{"compound": "Hg4SnSe5", "space_group": "I4/mmm, no. 139", "method": "DFT (LDA)", "average volume per atom [Å³/atom]": 22.9}
{"compound": "Pb3Sn2SeTe4", "space_group": "I4mm", "method": "PET-OMAD-S (machine-learned potential)", "average volume per atom [Å³/atom]": 31.5}
{"compound": "K4SSe", "space_group": "R-3m, no. 166", "method": "PET-OMAD-S+D3(BJ) (machine-learned potential)", "average volume per atom [Å³/atom]": 32.7}
{"compound": "Si", "space_group": "Ia-3", "system": "at 3 GPa", "method": "hybrid DFT (HSE06)", "average volume per atom [Å³/atom]": 17.6, "lab value": "Si (Ia-3) at ambient pressure: volume = 18.26 Å³/atom (diffraction)"}
{"compound": "AgSn", "space_group": "P2/m, no. 10", "method": "PBEsol+D3(BJ)", "average volume per atom [Å³/atom]": 20.1}
{"compound": "Cu2TiSTe2", "space_group": "C2/m", "method": "DFT-PBEsol", "average volume per atom [Å³/atom]": 20.9}
{"compound": "Ti3AlC", "space_group": "Pm-3m", "method": "SCAN", "average volume per atom [Å³/atom]": 14.4}
{"compound": "TaTi3Au2", "space_group": "Amm2, no. 38", "method": "hybrid DFT (HSE06)", "average volume per atom [Å³/atom]": 17.1}